{"compound": "MgZn4S5", "space_group": "R3m", "system": "+1.5% biaxial strain in the (0001) plane", "method": "PBEsol", "calculated min. direct gap [eV]": 2.089}
{"compound": "DyAgCrO4", "space_group": "P4/nmm", "method": "PBE+U", "length of lattice vector a [angstrom]": 3.610, "lattice constant c [angstrom]": 13.45}
{"compound": "SrMgS2", "space_group": "R-3m", "system": "-1% uniaxial strain along [11-20]", "method": "LAK", "calculated VBM–CBM gap [eV]": 3.35}
{"compound": "W4MoN5", "space_group": "P-6m2", "system": "+1.6% biaxial strain in the (0001) plane, other dimensions held", "method": "PBEsol", "remark": "doubtful", "density of electronic states g(E) within roughly 0.2 eV on either side of the Fermi level [states/eV per atom]": 0.570, "strain energy per atom [meV atom⁻¹]": 12.83}
{"compound": "MnZnOS", "space_group": "P3m1", "method": "PBE", "elastic stiffness coefficient c44 [GPa]": 19.60, "maximum local spin moment [μ_B]": 4.424, "ν_VRH": 0.354, "longitudinal wave speed cL in a polycrystal [km s⁻¹]": 5.369, "transverse elastic wave velocity in the polycrystal [km s⁻¹]": 2.553, "elastic-constant Debye temperature TD [K]": 334.0}
{"compound": "W2MoSi6", "space_group": "C222", "system": "+2.4% biaxial strain in the (100) plane", "method": "PBEsol", "minimum optical phonon frequency ω_min at the Γ point (imaginary modes negative) [cm⁻¹]": 141.9}
{"compound": "cubic caesium lead bromide", "method": "PBE", "calculated min. direct gap [eV]": 1.792}
{"compound": "TaNb3C4", "space_group": "Pmmm", "method": "TPSS", "density of electronic states g(E) within roughly 0.2 eV on either side of the Fermi level [states/eV per atom]": 0.342}
{"compound": "pyrochlore cadmium pyrotantalate", "system": "+2.25% shear strain between [001] and [110]", "method": "PBEsol", "average nearest-neighbor distance ⟨dNN⟩ [angstrom]": 2.041, "minimum first-shell coordination distance d_min of Cd [angstrom]": 2.232, "d_max from Cd to its first coordination shell [angstrom]": 2.269}
{"compound": "Mg4TeSe3", "space_group": "R3m", "method": "PBE", "elastic stiffness coefficient c13 [GPa]": 26.94, "elastic stiffness coefficient c33 [GPa]": 71.15, "elastic stiffness coefficient c44 [GPa]": 12.75, "ν_VRH": 0.338, "longitudinal wave speed cL in a polycrystal [km s⁻¹]": 4.290, "transverse elastic wave velocity in the polycrystal [km s⁻¹]": 2.123}
{"compound": "C14 HfFe2", "space_group": "P63/mmc", "system": "+2.25% uniaxial strain along [0001], other dimensions held", "method": "PET-OMat-S (machine-learned potential)", "strain energy per atom [meV atom⁻¹]": 4.794, "longitudinal stress in uniaxial tension (+) or compression (−) [GPa]": 4.913}
{"compound": "Cs4TlNbBr12", "space_group": "R-3m", "method": "PBE", "remark": "doubtful", "hole effective mass mh* harmonically averaged over directions [m₀]": 1.688}
{"compound": "Mg2CdPCl3", "space_group": "P4/mmm", "method": "PBE", "volume [Å3/atom]": 21.9}
{"compound": "CoNiO3", "space_group": "R-3", "system": "-1.5% biaxial strain in the (0001) plane", "method": "PBEsol", "volume [Å3/atom]": 8.5}
{"compound": "Sc8P3I3", "space_group": "C2/m", "method": "PBE", "ΔHf [eV/atom]": -0.83}
{"compound": "Ba2ZrTiO6", "space_group": "P4mm", "system": "-2% biaxial strain in the (110) plane", "method": "PET-OMAD-S (machine-learned potential)", "minimum optical phonon frequency ω_min at the Γ point (imaginary modes negative) [cm⁻¹]": 82.28}
{"compound": "TiIr3O8", "space_group": "C2/m", "system": "+3.6% uniaxial strain along [010]", "method": "PBEsol+U", "calculated VBM–CBM gap [eV]": 0.00}
{"compound": "Mn3P2O8", "space_group": "P21/c", "method": "r2SCAN", "calculated band gap on the k-point mesh, which may exceed the true gap (0 if below 0.1 eV) [eV]": 2.97}
{"compound": "Sc4YN5", "space_group": "C2/m", "method": "r2SCAN", "minimum optical phonon frequency ω_min at the Γ point (imaginary modes negative) [cm⁻¹]": 179.3}
{"compound": "CdCu3S4", "space_group": "Amm2", "method": "PBE", "remark": "doubtful: it includes the strain energy of another functional's geometry", "ΔHf [eV/atom]": -0.19}
{"compound": "CoCrSbO6", "space_group": "P42nm", "method": "PBE+U", "ΔHf [eV/atom]": -1.75}
{"compound": "zincblende indium monoantimonide", "measured": "highest zone-centre phonon 179.6 cm⁻¹ (zincblende, 300 K, polarized micro-Raman)", "method": "PBE", "remark": "without LO-TO splitting", "ω_max(Γ) [cm⁻¹]": 164}
{"compound": "IrCo2Ag", "space_group": "P4/mmm", "system": "on the lattice of TaCo2Ag", "method": "PBE", "density of electronic states g(E) within roughly 0.2 eV on either side of the Fermi level [states/eV per atom]": 1.275, "average Fermi velocity [10⁵ m/s]": 2.711, "spin polarisation of the electronic states near the Fermi level [%]": -64.00, "maximum local spin moment [μ_B]": 1.894, "direction-averaged Drude plasma frequency [eV]": 5.846, "ħω_p,ab [eV]": 5.622}
{"compound": "MgO", "space_group": "P42/mnm", "system": "+1% uniaxial strain along [001]", "method": "PBEsol", "CBM effective mass [m₀]": 0.35}
{"compound": "MoSeTe", "system": "atomically thin sheet", "method": "PBE", "WF [eV]": 4.57}
{"compound": "PtNi3GeSi3", "space_group": "Pm", "system": "+1.5% biaxial strain in the (001) plane", "method": "PBE", "calculated VBM–CBM gap [eV]": 0.00}
{"compound": "InGa3Se4", "space_group": "P3m1", "method": "PBE+D3", "hole effective mass mh* harmonically averaged over directions [m₀]": 0.178}
{"compound": "Lu4AlNbO10", "space_group": "Cc", "system": "-3.6% biaxial strain in the (100) plane", "method": "PBE", "remark": "doubtful", "hole effective mass mh* harmonically averaged over directions [m₀]": 4.647}
{"compound": "VWO5", "space_group": "I4mm", "system": "on the lattice of HfWO5", "method": "PBEsol", "density of electronic states g(E) within roughly 0.2 eV on either side of the Fermi level [states/eV per atom]": 0.367, "spin polarisation of the electronic states near the Fermi level [%]": 75.23, "maximum local spin moment [μ_B]": 0.845}
{"compound": "Ta3GeO8", "space_group": "I-42m", "method": "r2SCAN", "remark": "doubtful: it includes the strain energy of another functional's geometry", "ΔHf [eV/atom]": -2.50}
{"compound": "Ir2TlPb2", "space_group": "P-3m1", "system": "+2.4% uniaxial strain along [0001]", "method": "r2SCAN", "calculated VBM–CBM gap [eV]": 0.00}
{"compound": "quartz-type germanium(IV) oxide", "method": "LDA (VWN)", "remark": "doubtful: it includes the strain energy of another functional's geometry", "total energy with respect to the rutile-type structure [meV atom⁻¹]": 144.4}